Simulation summary

## barium lanthanum oxide Ba₃LaO₄ (space group C2/m, No. 12), under biaxial strain of -3% in the (001) plane
DFT (PBEsol) results
frequency of the lowest Γ-point optical mode (negative values denote imaginary frequencies): 80.21 cm⁻¹

## Cu₂SnSiO₆ (space group Pmm2, No. 25)
rVV10 results
remark: not the ground state
enthalpy of formation: -1.49 eV atom⁻¹

## strontium palladium copper germanide SrPdCuGe₂ (space group I4̄m2, No. 119)
PET-OMAD-S (machine-learned potential) results
bulk modulus B: 80 GPa

## zinc diphosphide (space group P3̄m1, No. 164)
rVV10 results
bulk modulus B: 63 GPa
measured: ZnP2 (P43212): bulk modulus 62.91 GPa (listed as experimental)

## NaLi2AgHfS4 (space group P-42m)
DFT (r2SCAN) results
static relative permittivity: 6.1

## Li5TlO4 (space group P2/m)
DFT (r2SCAN) results
V/N: 9.6 Å³/atom
measured: Li5TlO4 (P42/nmc): volume 10.34 Å³/atom (diffraction)

## dichlorodioxomolybdenum(VI) (space group Pmc2₁, No. 26)
r²SCAN+rVV10 results
V/N: 23.9 Å³/atom

## Hf-Mn-Au-Rh compound HfMnAuRh (space group F4̄3m, No. 216)
OFR2 results
enthalpy of formation: -0.41 eV atom⁻¹